formula, space group, case, lab value, functional, remark, result
BaIrIn2, R3m, "Sn on the In site (SnIn) (site 2 of 2), 1 out of 16", -, r²SCAN+D3(BJ)-ATM, -, ΔE_sub -0.38 eV
Ca6SiGeO2, Fm-3m, -, -, HSE12s, doubtful: the cell and its end members may not have kept one structure, "E_mix (ref. Ca3GeO and Ca3SiO, both Pm-3m) 0.089 meV per atom"
Nb2W2Mo3, C2/m, -, -, LDA, -, density of states N(E) averaged over approximately E_F ± 0.2 eV 0.510 states/eV per atom
wurtzite CdSe, P6_3mc, "vanadium on the Cd site, 1 out of 18", -, PBEsol+DMFT, -, maximum long-time d-shell magnetic moment in the paramagnetic phase 2.897 μ_B; largest instantaneous d-shell moment m_inst 3.014 μ_B
MgZr3, P4/mmm, "neutral Mg-on-Zr antisite (MgZr) (next to 12 Zr), cell size N_atoms = 36", -, mBEEF, -, density of states N(E) averaged over approximately E_F ± 0.4 eV 0.996 states/eV per atom
WMoSSe3, P2_1/m, "atomically thin sheet, 4-layer stack", -, rVV10, -, electron affinity 4.04 eV
PdCu8, -, "(100) thin film, approx. thickness: 12 Å, orientation: {110} (parent cubic basis), substitution: Au for outermost Cu", -, HSE, -, calculated band gap 0.00 eV
FeAl, Pm-3m, -, ordered moment = 0 μB (for Fe), GGA-PBEsol, -, largest atomic spin magnetic moment 0.708 μ_B
TiCoGeSi, Pmn21, "(100) surface, 5.7 Å film", -, r²SCAN+rVV10, -, E_vac − E_F 4.56 eV
SrCa2Te3, Immm, -, -, GGA-PBEsol, -, average volume per atom 32.8 Å³ per atom
Pd4CuIn, C2/m, "Li on the Pd site (LiPd) (next to 2 Cu, 3 In and 7 Pd), 1 out of 24", -, r²SCAN, -, ΔE_sub -0.52 eV
K2MnI2Cl4, I4/mmm, -, -, N12, -, average volume per atom 30.7 Å³ per atom
Ga6AlAsSb6, R3m, -, -, WC, -, density of states N(E) averaged over approximately E_F ± 0.4 eV 0.048 states/eV per atom
Pu2Pt, Pnma, "(001) surface, 13.8 Å slab", -, MACE-MPA-0 (machine-learned potential), -, surface formation energy 0.96 J/m²
Mg3SSe2, Immm, "(100) surface, 5.7 Å slab", -, GGA-PBEsol, -, ionization potential 4.61 eV
Ga4P3Sb, I-42m, "(100) surface, 11.2 Å slab", -, GGA-PBEsol, -, ionization potential 4.74 eV
Zr2MoGe6, C222, -, -, r²SCAN, -, a-axis lattice constant 5.027 Å; b-axis lattice constant 8.812 Å; c-axis length 6.903 Å
TiRuFeGe, F-43m, "neutral Ti vacancy defect (VTi), cell size N_atoms = 32", -, LDA, "doubtful: the moment doesn't fit the electron count, so bands are partly filled on this k-mesh", total spin magnetic moment of the cell 3.191 μ_B; largest atomic spin magnetic moment 0.924 μ_B
Rb2CuCl2Br2, Cmce, "(001) surface, 10.7 Å slab", -, GGA-PBEsol, -, surface formation energy 0.13 J/m²
NbN, I4_1md, "(110) surface, 4.1 Å slab", NbN (phase not stated): work function = 3.92 eV, GGA-PBEsol, -, E_vac − E_F 2.92 eV
Fe2Pt3Ni3, Pmmm, -, -, GGA-PBEsol, -, density of states N(E) averaged over approximately E_F ± 0.4 eV 0.959 states/eV per atom; spin polarisation near the Fermi level -50.33 %; largest atomic spin magnetic moment 3.095 μ_B
La2Ir3Ni, R-3m, -, -, SevenNet-l3i5 (machine-learned potential), -, average volume per atom 18.7 Å³ per atom
PdNi2Si2, P4/mbm, -, -, PET-OMat-S (machine-learned potential), -, C44 59.92 GPa; Poisson's ratio (Voigt–Reuss–Hill average) 0.338; longitudinal sound velocity v_l (polycrystalline) 6.007 km s⁻¹; transverse sound velocity v_t of the polycrystalline aggregate 2.975 km s⁻¹; elastic Debye temperature θ_D 432.3 K
TiAs2-type HfSb2, -, -, -, rev-vdW-DF2, -, density of states N(E) averaged over approximately E_F ± 0.4 eV 0.292 states/eV per atom